Calculated properties

[PBE+D3(BJ)] ordered Hf0.5Zr0.5Ta0.5Nb0.5S4 in P2/m: lattice constant a = 6.011 Å, lattice constant b = 3.447 Å, lattice constant c = 11.46 Å, density = 5.595 g/cm³, mean distance to the nearest neighbour = 2.484 Å, β of the conventional cell = 90.14 °
[r2SCAN meta-GGA] ordered Sr0.5Ca1.5ZnN2 in Amm2, -0.75% biaxial strain in the (001) plane: lattice constant a = 5.134 Å, lattice constant b = 5.143 Å, lattice constant c = 12.65 Å, density = 3.923 g/cm³, mean distance to the nearest neighbour = 2.076 Å, shortest distance from Sr to its first shell of neighbours = 2.525 Å
[PBE+D3(BJ)] HfSnCl8 in P2, -1.5% uniaxial strain along [100]: lattice constant a = 6.093 Å, lattice constant b = 7.401 Å, lattice constant c = 6.296 Å, density = 3.562 g/cm³, mean distance to the nearest neighbour = 2.389 Å, shortest distance from Hf to its first shell of neighbours = 2.317 Å
[DFT (PBEsol)] TaNbC2 in R-3m, +3% uniaxial strain along [11-20]: lattice constant a = 3.154 Å, lattice constant c = 15.28 Å, density = 11.08 g/cm³, mean distance to the nearest neighbour = 2.211 Å, shortest distance from Nb to its first shell of neighbours = 2.225 Å, longest distance from Nb to its first shell of neighbours = 2.255 Å
[DFT (PBE)] AgCu11Al4 in P-4m2, at 3 GPa: lattice constant a = 3.663 Å, lattice constant c = 15.16 Å, density = 7.467 g/cm³, mean distance to the nearest neighbour = 2.590 Å, shortest distance from Ag to its first shell of neighbours = 2.590 Å, longest distance from Ag to its first shell of neighbours = 2.732 Å
[r2SCAN meta-GGA] rock-salt TiC, at 3 GPa: lattice constant a = 4.317 Å, density = 4.944 g/cm³, mean distance to the nearest neighbour = 2.158 Å, shortest distance from Ti to its first shell of neighbours = 2.158 Å, longest distance from Ti to its first shell of neighbours = 2.158 Å, change in volume = -1.119 % [measured: TiC (Fm-3m) at ambient pressure: a = 4.318 Å (298 K); TiC (fcc, Fm-3m) at ambient pressure: density 4.93 g/cm³]
[DFT (PBE)] ordered Hf0.25Zr0.5Ti0.25O2 in Pm, -1% biaxial strain in the (010) plane: lattice constant a = 5.353 Å, lattice constant b = 3.480 Å, lattice constant c = 7.555 Å, density = 6.533 g/cm³, mean distance to the nearest neighbour = 2.027 Å, shortest distance from Zr to its first shell of neighbours = 2.064 Å
[DFT (PBEsol)] rock-salt CdS: lattice constant a = 5.391 Å, density = 6.125 g/cm³, mean distance to the nearest neighbour = 2.695 Å [measured: a = 5.464 Å (powder); CdS (greenockite, hexagonal, P63mc): density 4.82 g/cm³]
[DFT (PBE)] Sr2ZrSnO6 in Amm2: lattice constant a = 8.243 Å, lattice constant b = 5.876 Å, lattice constant c = 5.879 Å, density = 5.612 g/cm³, mean distance to the nearest neighbour = 2.219 Å, shortest distance from Sn to another atom = 2.040 Å
[DFT (PBE)] 8H-SiC, -1.6% uniaxial strain along [1-100]: lattice constant a = 3.061 Å, lattice constant c = 20.27 Å, density = 3.208 g/cm³, mean distance to the nearest neighbour = 1.879 Å, shortest distance from C to its first shell of neighbours = 1.878 Å, longest distance from C to its first shell of neighbours = 1.901 Å [measured: unstrained SiC (6H, P63mc): density 3.21 g/cm³ (calculated from cell, X-ray); unstrained SiC (8H1 (ccch stacking), P63mc): a = 3.079, c = 20.147 Å]
[DFT (PBEsol)] MgW in Cmmm, -1.5% biaxial strain in the (001) plane: lattice constant a = 3.294 Å, lattice constant b = 4.169 Å, lattice constant c = 4.730 Å, density = 10.64 g/cm³, mean distance to the nearest neighbour = 2.657 Å, shortest distance from Mg to its first shell of neighbours = 2.657 Å
[DFT (PBE)] Zr3NbC4 in R-3m, +1% biaxial strain in the (0001) plane: lattice constant a = 3.319 Å, lattice constant c = 32.06 Å, density = 6.753 g/cm³, mean distance to the nearest neighbour = 2.324 Å, shortest distance from Nb to its first shell of neighbours = 2.287 Å, longest distance from Nb to its first shell of neighbours = 2.287 Å
[DFT (PBEsol)] Ti2CN in Pmmm, Pmmm order: lattice constant a = 3.008 Å, lattice constant b = 4.256 Å, lattice constant c = 9.029 Å, density = 5.247 g/cm³, mean distance to the nearest neighbour = 2.113 Å
[r2SCAN meta-GGA] VTiCN in R3m, +1.2% uniaxial strain along [0001]: lattice constant a = 2.960 Å, lattice constant c = 14.79 Å, density = 5.541 g/cm³, mean distance to the nearest neighbour = 2.089 Å, shortest distance from V to its first shell of neighbours = 2.061 Å, longest distance from V to its first shell of neighbours = 2.121 Å
[r2SCAN meta-GGA] Al6NP3Sb2 in P3m1: lattice constant a = 3.912 Å, lattice constant c = 19.40 Å, density = 3.308 g/cm³, mean distance to the nearest neighbour = 2.320 Å, shortest distance from Sb to its first shell of neighbours = 2.546 Å, longest distance from Sb to its first shell of neighbours = 2.665 Å
[DFT (PBEsol)] GeSi2 in I-4m2: lattice constant a = 3.892 Å, lattice constant c = 16.51 Å, density = 3.421 g/cm³, mean distance to the nearest neighbour = 2.377 Å